Experiment gives Fe2PO5 (Pnma) an ordered moment of 4.22 μB (for Fe, the larger of two iron sites, at 12.1 K). Within rSCAN, β-Fe2PO5 (remark: not the ground state) is found to have a mean density of states in a window of roughly ±0.4 eV centred on EF of 0.150 states/eV per atom, a spin polarisation in the vicinity of the Fermi level of -99.79 % and a highest spin magnetic moment among all atomic sites of 3.965 μ_B. Within WC, MgScTi4Ni6 [I4/mmm] is found to have a mean density of states in a window of roughly ±0.4 eV centred on EF of 1.028 states/eV per atom. Within HSE03, HfTi2PdNi3As4 [Pm] is found to have a mean density of states in a window of roughly ±0.4 eV centred on EF of 0.228 states/eV per atom. V6Cr5Ga [Immm] was studied in r²SCAN, where its mean density of states in a window of roughly ±0.4 eV centred on EF equals 0.861 states/eV per atom. Ag2BiGaSe4 [P1] (P1 ordered phase) was studied in r²SCAN, where its mean density of states in a window of roughly ±0.4 eV centred on EF equals 0.134 states/eV per atom and its energy relative to the C2/m ordering equals -2.403 meV/atom. Within HSEsol, Sr3Fe2O4I2 [I4/mmm] (remark: doubtful: the run may have ended in a false, metastable or unconverged electronic or spin state) is found to have a mean density of states in a window of roughly ±0.4 eV centred on EF of 0.078 states/eV per atom and a spin polarisation in the vicinity of the Fermi level of -99.97 %. Within rev-vdW-DF2, CuSn3O4 [P4mm] (+2% biaxial strain in the (001) plane) is found to have a mean density of states in a window of roughly ±0.4 eV centred on EF of 0.278 states/eV per atom, a strain energy Es of 6.834 meV/atom and an average in-plane normal stress (+ tensile, − compressive) of 3.338 GPa. Within HSE06+D3(BJ), Hf2NbTe6 [P-31m] (ordered P-31m structure with 33% unlike-atom pairs) is found to have a mean density of states in a window of roughly ±0.4 eV centred on EF of 0.315 states/eV per atom.